| Compound | Space group | System | Functional | Remark | Result | expt. |
|---|---|---|---|---|---|---|
| Ga7Te10 | R32 | Cu on Ga's site | the study of a defect (r²SCAN+rVV10, against HSE06's band edges) | - | defect formation energy E_f (EF at midgap, most favorable chemical potentials) 0.67 eV | - |
| Cu2InGaTe4 | I-4 | - | the study of doping limits (r²SCAN, against HSE06's band edges) | - | n-type pinning energy below the CBM 0.43 eV; p-type Fermi level limit above Ev -0.30 eV; lesser of the p-type doping limit above EV and the n-type doping limit below EC -0.30 eV | - |
| PdCu4 | P42/m | - | DFT (r2SCAN) | - | calculated VBM–CBM gap 0.00 eV | - |
| Fe3AlSi2 | P-3m1 | - | DFT (r2SCAN) | - | ΔEf -0.28 eV per atom | - |
| CuInGeS4 | I-4 | - | DFT (r2SCAN) | - | optical dielectric constant calculated with r2SCAN 6.73 | - |
| Zr3Fe4Si4 | Immm | - | r²SCAN+rVV10 | - | calculated VBM–CBM gap 0.00 eV | - |
| alpha-strontium aluminate | - | - | hybrid DFT (HSE06) | - | calculated minimum direct band gap 6.10 eV; calculated band gap including spin-orbit coupling 6.02 eV | optical gap 6.5 eV (onset of fundamental absorption in VUV spectra), band gap 6.5 eV |
| (10-10)-oriented In7Te10 surface | R32 | - | r²SCAN+rVV10 | perhaps lowered by a distortion | E_surf 0.36 J/m2 | - |
| ordered EuCd0.5Zn0.5 | P4/mmm | - | r²SCAN+rVV10 | - | equilibrium crystal shape (ECS) elongation 1; Wulff shape flatness 1.01; area-averaged γ of the equilibrium crystal shape (ECS) 0.916 J/m2; formation energy of a 5-nanometer particle -0.149 eV per atom; sphericity of the Wulff shape 0.95 | - |
| (110)-oriented LaNi2Cu2Al surface | Cmmm | nonmagnetic calculation | DFT (r2SCAN) | - | E_surf 1.35 J/m2 | - |
| Sc2Pd | Fd-3m | - | r²SCAN+rVV10 | - | G-modulus 34 GPa; E 92 GPa | - |
| Rh2O3 | Pbcn | - | DFT (r2SCAN) | - | total magnetic moment per atom 0.00 μ_B/atom | - |
| Pb2Pa2O7 | P1 | - | an optimally tuned hybrid with spin-orbit coupling | - | calculated VBM–CBM gap 3.42 eV | - |
| Na2Cu(C3H2O3N3)4·6H2O | P-1 | - | r²SCAN+rVV10 | - | bulk modulus B0 33 GPa | - |
| (20-1)-oriented Ga4SiO8 surface | C2/m | - | DFT (r2SCAN) | - | E_surf 0.97 J/m2 | - |
| (110)-oriented LaMg3Mn2O8 surface | Amm2 | - | DFT (r2SCAN) | perhaps lowered by a distortion | E_surf 0.29 J/m2 | - |
| (100)-oriented FeB2O4 surface | C2/c | - | DFT (r2SCAN) | - | ionisation energy 4.53 eV | - |
| chalcopyrite copper aluminum diselenide | - | elements: metals | DFT (r2SCAN) | - | lowest formation energy of an AB + BA antisite defect pair 1.25 eV | - |
| Y5Al2Sn | I4/mcm | - | r²SCAN+rVV10 | the magnetic order is undecided | site magnetic moment (max.) 0.09 μB; saturation magnetisation μ_0M_s 0.04 T; magnitude of the spin polarization at the Fermi level 2 %; magnetic energy difference ΔE = E_other − EFM (lowest-energy other order) 2 meV per magnetic atom | - |
| Ba3ScBi3 | Cmce | beryllium at the scandium position (BeSc) | r²SCAN+rVV10, against HSE06's band edges | - | acceptor transition level relative to the valence band maximum 0.32 eV; deepest defect transition level, from the nearer of the VBM and CBM 0.32 eV; defect luminescence band maximum 0.68 eV; classical capture barrier 0.48 eV | - |
| LiZnPS4 (lithium zinc thiophosphate) | I-4 | - | r²SCAN+rVV10 | - | bulk modulus B0 36 GPa | - |
| Fe5SiB2 | I4/mcm | - | DFT (r2SCAN) | - | site magnetic moment (max.) 2.57 μB; saturation magnetisation μ_0M_s 1.67 T; magnitude of the spin polarization at the Fermi level 38 %; magnetic energy difference ΔE = E_other − EFM (lowest-energy other order) 32 meV per magnetic atom | saturation moment per atom 1.133 μB (tetragonal Cr5B3 type, ceramic, 5 K, SQUID magnetometry) |
| BiSb2Te3 | P-3m1 | - | DFT (r2SCAN) | - | density 6.69 g/cm3; signed distance to the hull of all other phases (positive above) 8 meV/atom; atomisation energy per atom 2.51 eV per atom; density of states at the Fermi level 0.02 per eV per atom | - |
| HfTi2N3 | Immm | pair: Hf Ti | a learned potential | - | lowest two-atom swap energy from a machine-learned potential (MLIP-relaxed cells, no DFT relaxation) -0.01 eV; MLIP energy of the most stable alternative ordering relative to the crystal (smallest cells, or any cell if clearly below the crystal, relaxed with the MLIP but not DFT) -5 meV/atom | - |
| CaLaMgTaO6 | Pc | (010) surface | DFT (r2SCAN) | - | E_surf 1.35 J/m2 | - |
| AlTi2V2N3 | P6_3/mmc | - | DFT (r2SCAN) | - | density 5.14 g/cm3; signed distance to the hull of all other phases (positive above) 11 meV/atom; atomisation energy per atom 6.01 eV per atom; density of states at the Fermi level 0.25 per eV per atom | - |
| Li2SnS3 | C2/c | (101) surface | r²SCAN+rVV10 | - | E_surf 0.52 J/m2 | - |
| SrCaZn2As3 | C2/m | start: r²SCAN | G₀W₀@r²SCAN | - | smallest vertical quasi-particle gap at the G₀W₀ level with an r²SCAN reference 1.06 eV; r2SCAN-based G0W0 direct–fundamental gap difference 0.04 eV | - |
| (001)-oriented Y3Co4 surface | Immm | - | DFT (r2SCAN) | - | WF 2.99 eV | - |
| (112)-oriented PdBe3 surface | I4/mmm | - | DFT (r2SCAN) | - | E_surf 1.87 J/m2 | - |
| TaCuGa | Cmcm | - | DFT (r2SCAN) | - | density 12.27 g/cm3; signed distance to the hull of all other phases (positive above) -6 meV/atom; atomisation energy per atom 5.15 eV per atom; density of states at the Fermi level 0.34 per eV per atom | - |
| W3Re | Fm-3m | - | DFT (PBEsol) | - | total magnetic moment per atom 0.00 μ_B/atom | - |